In the lab, O2Sn (Pbcn) shows a band gap of 3.74 eV (film, optical transmission). At the PW91 level, α-PbO2-type O₂Sn (space group Pbcn) shows a theoretical smallest valence-to-conduction band gap at the same k-point of 1.311 eV.
At the PBEsol level, bütschliite C₂CaK₂O₆ (biaxially strained by -3% in the (101̄0) plane, cell otherwise fixed) shows a static dielectric constant ε0 of 6.4.
According to r2SCAN, CoGe₂Ni₃Si₂ (space group Pmm2) (-3.6% [010] uniaxial strain) has a density of states within about 0.4 eV of the Fermi energy of 0.348 states/eV per atom and a stress along the uniaxial loading direction (positive for tension) of -0.160 GPa.
According to rev-vdW-DF2, AlB₂N₃ (space group Cm) (at p = 2 GPa) has a theoretical smallest valence-to-conduction band gap at the same k-point of 3.027 eV.
According to PBE, AgZn2Sn (space group F-43m) (remark: doubtful: the k-mesh, or the interpolation on it, may be too coarse) has a density of states within about 0.2 eV of the Fermi energy of 0.461 states/eV per atom.
At the PBEsol level, CdO₈Sc₄Zn (space group F4̄3m) shows an average electron effective mass of 0.38 m_e.
According to LDA, beta-InSe (space group P6₃/mmc) (under biaxial strain of -0.8% in the (0001) plane) has a lowest ω_opt(Γ) (< 0 if imaginary) of 17.32 cm⁻¹.
At the PET-MAD-S 1.6 (machine-learned potential) level, C₂CrTi (space group R3̄m) (under biaxial strain of -0.8% in the (0001) plane) shows a strain energy of 1.999 meV per atom and an average in-plane normal stress (+ tensile, − compressive) of -4.425 GPa.
At the LDA level, MgMnO₂ (space group R3̄m) (remark: not the ground state) shows a volume per atom of 9.8 Å^3/atom.
According to EAM (force field), Mo₂W (space group P3̄m1) (+2.4% [0001] uniaxial strain, lateral dimensions fixed) has a lowest ω_opt(Γ) (< 0 if imaginary) of 159.3 cm⁻¹.
At the PBE level, an atomically thin sheet of S₅SeVW₂ (lattice fixed to that of NbW₂S₅Se) shows a mean NN distance of 2.412 Å, a thickness between the outermost atoms of 3.220 Å and a V-site bond length averaged over the 6 nearest neighbours of 2.423 Å.
At the PBEsol level, Ni6GaAl (space group P4/mmm) shows a density of states within about 0.2 eV of the Fermi energy of 0.907 states/eV per atom, a spin polarization near the Fermi level of -39.97 % and a maximum local spin moment of 0.247 μB.